Benchmark for LiNbO3-type LiTaO3

### C11
| source | value | notes |
|---|---|---|
| GGA-PBEsol | 234.8 GPa | calculated |
| PET-OMat-S (machine-learned potential) | 219.9 GPa | calculated |
| MACE-MPA-0+D3(BJ) (machine-learned potential) | 234.8 GPa | calculated |
| PET-OMAD-S (machine-learned potential) | 229.5 GPa | calculated |
| SevenNet-0 (machine-learned potential) | 197.2 GPa | calculated |
| GGA-PBE | 222.8 GPa | calculated |
| r²SCAN | 241.5 GPa | calculated |
| vdW-DF | 215 GPa | calculated |
| PET-MAD-S 1.6 (machine-learned potential) | 231.3 GPa | calculated |
| SevenNet-l3i5+D3(BJ) (machine-learned potential) | 217.3 GPa | calculated |
| LDA | 249.2 GPa | calculated |
| MACE-MPA-0 (machine-learned potential) | 217.6 GPa | calculated |
| CHGNet 0.3.0 (machine-learned potential) | 180.3 GPa | calculated |
| SevenNet-l3i5 (machine-learned potential) | 210.1 GPa | calculated |
| lab | 233 GPa | 296 K, ultrasonic velocities |
| lab | 229.8 GPa | single crystal, 298 K, constant electric field |

### Density
| source | value | notes |
|---|---|---|
| r2SCAN+D4 | 7.5 g/cm³ | calculated |
| LDA | 7.666 g/cm³ | calculated |
| GGA-PBEsol | 7.442 g/cm³ | calculated |
| r2SCANh | 7.51 g/cm³ | calculated |
| r²SCAN | 7.45 g/cm³ | calculated |
| r2SCAN+rVV10 | 7.53 g/cm³ | calculated |
| PBE0 | 7.46 g/cm³ | calculated |
| r2SCAN+U | 7.45 g/cm³ | calculated |
| GGA-PBE | 7.232 g/cm³ | calculated |
| derived from the RPA on the volume (on r2SCAN's orbitals) | 7.51 g/cm³ | calculated |
| HSE | 7.455 g/cm³ | calculated |
| lab | 7.454 g/cm³ | trigonal, 298 K, X-ray density |
| lab | 7450 kg/m³, or 7.45 g/cm³ | single crystal, trigonal 3m |
| lab | 7.5 g/cm³ | single crystal |
| lab | 7.451 g/cm³ | trigonal, 293 K |

### Shear modulus
| source | value | notes |
|---|---|---|
| PET-OMAD-S (machine-learned potential) | 89.33 GPa | calculated |
| r2SCAN+U | 92.8 GPa | calculated |
| SevenNet-l3i5+D3(BJ) (machine-learned potential) | 72.63 GPa | calculated |
| MACE-MPA-0+D3(BJ) (machine-learned potential) | 89.64 GPa | calculated |
| MACE-MPA-0 (machine-learned potential) | 83.36 GPa | calculated |
| CHGNet 0.3.0 (machine-learned potential) | 64.3 GPa | calculated |
| r²SCAN | 93 GPa | calculated |
| GGA-PBEsol | 91.36 GPa | calculated |
| LDA | 94.89 GPa | calculated |
| SevenNet-0 (machine-learned potential) | 71.96 GPa | calculated |
| GGA-PBE | 82.08 GPa | calculated |
| r2SCAN+rVV10 | 95 GPa | calculated |
| SevenNet-l3i5 (machine-learned potential) | 71.49 GPa | calculated |
| PET-MAD-S 1.6 (machine-learned potential) | 89.01 GPa | calculated |
| lab | 92.02 GPa | trigonal, 298 K, Hill average of single-crystal elastic constants |

### Longitudinal speed of sound
| source | value | notes |
|---|---|---|
| PBE+D3 | 5.78 km/s | calculated |
| GGA-PBEsol | 5.81 km/s | calculated |
| rVV10 | 5.85 km/s | calculated |
| LDA | 5.886 km/s | calculated |
| vdW-DF-cx | 5.81 km/s | calculated |
| GGA-PBE | 5.639 km/s | calculated |
| vdW-DF2 | 5.77 km/s | calculated |
| revPBE | 5.42 km/s | calculated |
| RPBE | 5.37 km/s | calculated |
| r²SCAN | 5.88 km/s | calculated |
| optB86b-vdW | 5.81 km/s | calculated |
| vdW-DF | 5.546 km/s | calculated |
| r2SCAN+rVV10 | 5.94 km/s | calculated |
| SevenNet-l3i5+D3(BJ) (machine-learned potential) | 5.523 km/s | calculated |
| lab | 6.2 km/s | single crystal |
| lab | 6.19 km/s | acoustic velocity for backward Brillouin scattering |
| lab | 6.16 km/s | - |

### C44
| source | value | notes |
|---|---|---|
| SevenNet-0 (machine-learned potential) | 74.83 GPa | calculated |
| r²SCAN | 95.62 GPa | calculated |
| MACE-MPA-0 (machine-learned potential) | 86.71 GPa | calculated |
| GGA-PBEsol | 97.43 GPa | calculated |
| vdW-DF | 69.06 GPa | calculated |
| GGA-PBE | 85.73 GPa | calculated |
| SevenNet-l3i5+D3(BJ) (machine-learned potential) | 70.38 GPa | calculated |
| PET-OMAD-S (machine-learned potential) | 96.69 GPa | calculated |
| PET-MAD-S 1.6 (machine-learned potential) | 91.5 GPa | calculated |
| PET-OMat-S (machine-learned potential) | 89.02 GPa | calculated |
| SevenNet-l3i5 (machine-learned potential) | 67.93 GPa | calculated |
| MACE-MPA-0+D3(BJ) (machine-learned potential) | 96.31 GPa | calculated |
| LDA | 102.5 GPa | calculated |
| CHGNet 0.3.0 (machine-learned potential) | 67.22 GPa | calculated |
| lab | 96 GPa | single crystal, 298 K, constant field |
| lab | 96.8 GPa | trigonal, single crystal |
| lab | 95.2 GPa | at constant electric field, at about 296 K, from ultrasonic velocities, on a single crystal |

### Bulk modulus
| source | value | notes |
|---|---|---|
| PET-OMAD-S (machine-learned potential) | 128 GPa | calculated |
| r2SCAN+U | 134 GPa | calculated |
| r2SCAN+rVV10 | 139 GPa | calculated |
| SevenNet-l3i5+D3(BJ) (machine-learned potential) | 128.1 GPa | calculated |
| PET-MAD-S 1.6 (machine-learned potential) | 126.8 GPa | calculated |
| r²SCAN | 133.9 GPa | calculated |
| GGA-PBEsol | 130.6 GPa | calculated |
| MACE-MPA-0+D3(BJ) (machine-learned potential) | 128.1 GPa | calculated |
| LDA | 140.2 GPa | calculated |
| PET-OMat-S (machine-learned potential) | 123.2 GPa | calculated |
| CHGNet 0.3.0 (machine-learned potential) | 106.2 GPa | calculated |
| GGA-PBE | 120.5 GPa | calculated |
| SevenNet-0 (machine-learned potential) | 114 GPa | calculated |
| SevenNet-l3i5 (machine-learned potential) | 120.3 GPa | calculated |
| lab | 126.36 GPa | trigonal, 298 K, Hill average of measured adiabatic single-crystal elastic constants |
| lab | 124.6 GPa | single crystal, 298 K, constant E, Reuss value from measured single-crystal elastic constants |
| lab | 125.9 GPa | single crystal, 298 K, constant E, Reuss value from measured single-crystal elastic constants |